Within HSE06, SnO2 (Pnma) is found to have a calculated band gap of 3.37 eV. As measured, SnO2 (P42/mnm) has a band gap of 3.6 eV (300 K, optical). Within r2SCAN, the Ac-Cu-Al compound AcCu₂Al₃ (P6/mmm, no. 191) is found to have an electrical resistivity at 300 K of 14.7 uOhm cm. Within r²SCAN+U, CuSc3O5 (Pbam) is found to have a cell volume per atom of 11.3 Å3/atom. NaScS2 (R-3m) was studied in HSE06, where its calculated band gap equals 2.74 eV. Within r²SCAN+U, FeAlBP₃O₁₂ (P3̄, no. 147) (remark: the magnetic order is undecided) is found to have a maximum on-site magnetic moment of 4.00 Bohr magnetons, a saturation magnetization of 0.00 T and an energy advantage of parallel spin alignment over the best alternative arrangement of 0.0 meV per magnetic atom. the rhenium oxide ReO₂ (Pbcn, no. 60) (wavelength: 1550, thickness: 10) was studied in r²SCAN, from the optical spectrum, where its intraband plasma frequency equals 3.24 eV. Within r2SCAN, the sodium cobalt platinum oxide NaCoPtO₄ (P4₁22, no. 91) is found to have a ρ_calc of 7.23 g cm⁻³, a formation energy ΔE_cp relative to the most competing phases of 2 meV per atom and a cohesive energy of 4.47 eV per atom. Within r2SCAN, Mn7Ni4Al5 (P4mm) is found to have a net magnetization of 0.07 μB/atom. Within r2SCAN, Hf4Ni4Ga2SbAs (I-4) is found to have a ρ_calc of 10.41 g cm⁻³, a formation energy ΔE_cp relative to the most competing phases of 9 meV per atom and a cohesive energy of 5.35 eV per atom. Within r2SCAN, the potassium magnesium antimonide K₂MgSb (Cmcm, no. 63) is found to have a width of the photon-energy interval showing hyperbolic behaviour of 0.00 eV, a metric chroma (C*) of 3, a L* of 65, an a* (CIE 1976 L*a*b*) of -3, a CIELAB b* of -2 and a lowest plasma energy E_p over electric-field directions of 1.42 eV. Within Boltzmann equation in PET-MAD, on a structure that the potential relaxed and DFT didn't, NaCu₃Ge₂O₆ (P6₃/mcm, no. 193) (temperature: 300) is found to have a proportion of lattice thermal conductivity due to interband phonon tunnelling at 300 K (Boltzmann transport, machine-learned interatomic potential) of 4.00 %, a four-phonon scattering fraction for heat-carrying phonons at 300 K (BTE, MLIP) of 12.0 %, a Λ_50 at 300 K (phonon BTE, MLIP) of 44.4 nm, an a-axis lattice thermal conductivity at 300 K (BTE, machine-learned potential) of 9.93 W m⁻¹ K⁻¹, a lattice thermal conductivity along the b axis at 300 K from the Boltzmann transport equation with a machine-learning potential of 9.93 W m⁻¹ K⁻¹ and a lattice thermal conductivity κ_L in the c direction at 300 K from the phonon BTE with a machine learning interatomic potential of 18.71 W m⁻¹ K⁻¹. Within HSE06, NaCu₂AsS₄ (Pmn2₁, no. 31) is found to have a calculated band gap of 1.89 eV.